DFT results

* Pb₃ZrNb₂O₉ (Pm, #6): DFT (PBE) mean atomic volume 14 A^3/atom
* K₂ReF₄Cl₂ (P4/mmm, #123): MACE-MPA-0 (machine-learned potential) mean atomic volume 21 A^3/atom
* LaVSn₂O₇ (Cmme, #67): PBE+U mean atomic volume 13 A^3/atom
* SnCd₃Se₂Te₂ (C2/m, #12), +1% biaxial strain in the (001) plane: DFT (PBEsol) mean atomic volume 26 A^3/atom
* Ge5C (I-4m2): DFT (r2SCAN) mean atomic volume 19 A^3/atom
* AuGa2 (Fm-3m): WC mean atomic volume 19 A^3/atom [experiment: volume = 18.57 Å³/atom (diffraction)]
* PtNi3GeSi3 (Pm): DFT (PBE) mean atomic volume 13 A^3/atom
* Ge₂SiC (P3m1, #156), at 1.5 GPa: GFN1-xTB (tight binding) mean atomic volume 18 A^3/atom
* Sc₃GaN₄ (R3̄m, #166): DFT (r2SCAN) mean atomic volume 11 A^3/atom
* InCu₇O₄ (P2/m, #10): DFT (PBEsol) mean atomic volume 14 A^3/atom
* SnSi4CGe4 (R3m), at 3 GPa: DFT (LDA) mean atomic volume 19 A^3/atom
* NbTi2MoS8 (P-6m2), +0.8% uniaxial strain along [11-20]: GFN1-xTB (tight binding) mean atomic volume 17 A^3/atom
* RbKLa₂Te₄ (C2/m, #12): DFT (PBE) mean atomic volume 41 A^3/atom
* Sn5Ge11 (Pm), +1.6% biaxial strain in the (001) plane: GFN1-xTB (tight binding) mean atomic volume 27 A^3/atom
* R8 Si, +1% biaxial strain in the (0001) plane: DFT (r2SCAN) mean atomic volume 19 A^3/atom [experiment: unstrained Si (Fd-3m): volume = 20.02 Å³/atom (298 K, diffraction)]
* Ta₂NbCN₂ (Amm2, #38): DFT (PBE) mean atomic volume 12 A^3/atom